We ran MACE-MPA-0 (machine-learned potential) on half-Heusler lithium zinc arsenide [F-43m, No. 216] and found that its polycrystalline longitudinal elastic wave velocity v_l is 4.766 km/s, its transverse elastic wave velocity in the polycrystal is 2.667 km/s and its Debye temperature (elastic) is 337.9 K.

When a two-dimensional crystal of Bi3SbSe6 is calculated with PBE, the electron affinity (EA) is 5.0 eV.

When rutile iridium dioxide (at 2 GPa) is calculated with PBEsol, the mean atomic volume is 11 Å³ per atom. When IrO2 (P42/mnm) at ambient pressure is measured, the volume is 10.68 Å³/atom (diffraction).

We ran PBE on Mn2CoO3 [P-3m1] and found that its maximum spin magnetic moment on a single atom is 3.998 μB.

We ran r2SCAN on Ge2O4S2Zr [P1, No. 1] and found that its hole eff. mass (directional harmonic avg.) is 1.743 m_0.

We ran PBE+U on B6Ni4O15 [R3, No. 146] and found that its ΔE_f is -2.0 eV atom⁻¹.

We ran rev-vdW-DF2 on scacchite (manganese dichloride) (on the lattice of CdCl2) and found that its Voigt–Reuss–Hill shear modulus is 8.04 GPa, its Hill Young's modulus E_H is 19.69 GPa, its second-order elastic constant C11 is 43.97 GPa, its second-order elastic constant C12 is 14.62 GPa, its second-order elastic constant C13 is 2.62 GPa and its second-order elastic constant C33 is 10.12 GPa.

When PbSnSbBi [R3m] (at 1.5 GPa) is calculated with r²SCAN+rVV10, the calculated E_gap is 0.0 eV.

We ran r2SCAN on HfTaN2 [P4/nmm] and found that its electronic density of states near the Fermi level (within about 0.2 eV) is 0.311 states/eV per atom.

We ran PBE on ordered Ta0.5Nb0.5W [P2/m, No. 10] (remark: doubtful: it includes the strain energy of another functional's geometry) and found that its ΔE_f is 0.0 eV atom⁻¹.

When strontium magnesium tungstate [Fm-3m, No. 225] is calculated with PBEsol, the density is 6.461 g/cm³, the mean nearest-neighbour (NN) spacing is 2.102 Å, the lattice parameter a is 7.899 Å and the closest interatomic contact involving tungsten is 1.915 Å.

We ran PBE on ordered Sc0.75In0.25N [C2/m, No. 12] (-1.5% biaxial strain in the (001) plane, other dimensions held) and found that its hole eff. mass (directional harmonic avg.) is 0.617 m_0 and its mean in-plane stress σ_∥ (positive = tensile) is -7.483 GPa.

When β-germanium(IV) nitride [P63/m, No. 176] (started as P63) is calculated with PBE, the mean atomic volume is 13 Å³ per atom.

When 2H-silicon carbide (+0.75% shear strain between [1-100] and [0001]) is calculated with SCAN, the hole eff. mass (directional harmonic avg.) is 0.688 m_0, the E(ε) − E(0) is 0.332 meV/atom and the tangential stress is 1.242 GPa. As measured, unstrained SiC (6H, P63mc) has a hole mass of 1 m_e.

When CFe2O [R-3m, No. 166] (spins alternating (11-20) planes) is calculated with PBEsol, the total magnetic moment per atom is 0.0 μ_B/atom.

We ran optB88-vdW on NbSe4W [P-6m2, No. 187] and found that its ΔE_f is -0.7 eV atom⁻¹.